Calculations on KNi2P2 (space group Cmcm, orthorhombic) with r2SCAN meta-GGA yield a cell volume per atom of 18.9 Å3/atom. Calculations on MgWN2 (space group P63/mmc) with DFT (PBE) yield a shear modulus of 194.9 GPa and an elastic modulus (E) of 467 GPa. With r2SCAN linear response, we obtain for BaFe2Te4 (space group I4/m, tetragonal) an energy width of the spin-wave dispersion from a linear-response (LR) calculation of 200 meV, a Weiss temperature from linear-response exchange parameters of -1720 K and a spin-wave speed c from linear-response exchange parameters of 92.8 km s⁻¹. With HSE06 hybrid DFT, we obtain for Ba2CdH6 (space group Fm-3m, cubic) a calculated min. direct gap of 2.52 eV. With r2SCAN meta-GGA, we obtain for Mn2RuPd7Pt2 (space group Cmmm, orthorhombic) an E_form of -0.24 eV atom⁻¹. Calculations on Ho3Pd8Sb4 (space group Pm-3m, cubic) with r2SCAN meta-GGA (remark: 4f moments left out) yield a net magnetization of 0.00 μB per atom. With DFT (PBE), we obtain for CeAu4In2 (space group I4/mmm, tetragonal) an E_form of -0.43 eV atom⁻¹. With r2SCAN meta-GGA, we obtain for LiGdAl2 (space group Fm-3m, cubic) a net magnetization of 0.00 μB per atom. With r2SCAN+rVV10, we obtain for tetragonal KN3 (space group I4/mcm) a shear modulus of 15 GPa and an elastic modulus (E) of 39 GPa. Calculations on Mg3V2O5 (space group C2/m) with r2SCAN meta-GGA yield a D_calc of 4.45 g/cm^3 and a cohesive energy (E_coh) of 5.54 eV atom⁻¹. Calculations on Y3Pt5Al6 (space group P-3m1, trigonal) with r2SCAN meta-GGA yield a D_calc of 8.66 g/cm^3, a signed distance to the hull of all other phases (positive above) of 227 meV per atom, a cohesive energy (E_coh) of 5.42 eV atom⁻¹ and a density of states at the Fermi level of 0.53 per eV per atom. Calculations on TlYTe2 (space group P6_3/mmc, hexagonal) with r2SCAN+rVV10 yield an E_form of -1.24 eV atom⁻¹. Calculations on Ra2HgBr6 (space group Fm-3m) with r2SCAN+rVV10 yield a D_calc of 6.44 g/cm^3, a signed distance to the hull of all other phases (positive above) of 95 meV per atom and a cohesive energy (E_coh) of 3.20 eV atom⁻¹. Calculations on TiNbRu2 (space group R-3m) with DFT (PBE) yield a cell volume per atom of 15.3 Å3/atom. Measurements on FeSi2 (Cmce) find a smallest direct gap of 0.89 eV (beta-FeSi2, single crystal, 80 K, photoconductivity). With G0W0 from r2SCAN, we obtain for β-iron disilicide (start: r²SCAN) a minimum direct G0W0 band gap (r2SCAN starting point) of 1.07 eV and an energy difference between the lowest direct and fundamental quasiparticle gaps (G₀W₀, r²SCAN starting point) of 0.05 eV. Calculations on Gd3HgB (space group Pm-3m) with r2SCAN meta-GGA yield a B0 of 56 GPa. Calculations on Y2ScO3Cl3 (space group Cmme, orthorhombic) with r2SCAN+D4 yield a D_calc of 4.20 g/cm^3 and a signed distance to the hull of all other phases (positive above) of 42 meV per atom. When RbMnCl3 (Pm-3m) is measured, the Curie-Weiss temperature is -263 K (cubic, high-pressure phase). With r2SCAN+U fit to orders, we obtain for cubic rubidium manganese trichloride a magnon bandwidth W from a fit to the energies of magnetic configurations of 14 meV, a Curie–Weiss temperature ΘCW from exchange parameters fitted to magnetic orderings of -165 K, a magnon velocity vm by energy-mapping analysis of 6.0 km s⁻¹ and a T_N^MF (total-energy mapping) of 132 K. Experimentally, KCuO (I4/mmm) has a volume of 19.82 Å³/atom (diffraction). With DFT (PBE), we obtain for KCuO (space group I4/mmm, tetragonal) a cell volume per atom of 20.5 Å3/atom. With r2SCAN meta-GGA, we obtain for YAl2Ge (space group P4/mmm) an E_form of -0.41 eV atom⁻¹. When RbIO3 (R3m) is measured, the optical gap is 4.0 eV (at an unstated temperature). Calculations on RbIO3 (space group R3m) with HSE06 hybrid DFT yield a calculated min. direct gap of 3.79 eV. With r2SCAN meta-GGA, we obtain for YPd2Ga3 (space group P6/mmm, hexagonal) a net magnetization of 0.00 μB per atom. When NaScF4 (P31) is measured, the volume is 12.50 Å³/atom (293 K, diffraction). Calculations on sodium scandium tetrafluoride (space group I4_1/a, tetragonal) with r2SCAN meta-GGA yield a cell volume per atom of 11.8 Å3/atom. Experiment gives LaIrSi (P213) a volume of 21.47 Å³/atom (diffraction). With DFT (PBE), we obtain for LaIrSi (space group P2_13, cubic) a cell volume per atom of 22.1 Å3/atom. Calculations on Ta3V2Si3 (space group P6_3/mcm, hexagonal) with DFT (PBE) yield an E_form of -0.61 eV atom⁻¹. With r2SCAN meta-GGA, we obtain for Ta3Ni4Ir3Pt2 (space group C2/m, monoclinic) a D_calc of 17.40 g/cm^3, a signed distance to the hull of all other phases (positive above) of 31 meV per atom, a cohesive energy (E_coh) of 6.82 eV atom⁻¹ and a density of states at the Fermi level of 0.33 per eV per atom. With r2SCAN meta-GGA, we obtain for PbHg4F6 (space group P4/nmm) a net magnetization of 0.00 μB per atom. Calculations on MoSb2O6 (space group Fmm2) with r2SCANh yield a net magnetization of 0.00 μB per atom. Calculations on ZrSnF6 (space group R-3, rhombohedral) with r2SCAN+U yield an E_form of -3.37 eV atom⁻¹. Calculations on Sr2NpPd6 (space group P-3m1) with DFT (PBE) yield a D_calc of 9.60 g/cm^3, a signed distance to the hull of all other phases (positive above) of 49 meV per atom, a cohesive energy (E_coh) of 3.92 eV atom⁻¹ and a density of states at the Fermi level of 1.09 per eV per atom. With DFT (PBE), we obtain for Rb3ScBr6 (space group P-31c, trigonal) a net magnetization of 0.00 μB per atom. With r2SCAN+U, we obtain for TlMn3O6 (space group Cm, monoclinic) an E_form of -1.74 eV atom⁻¹.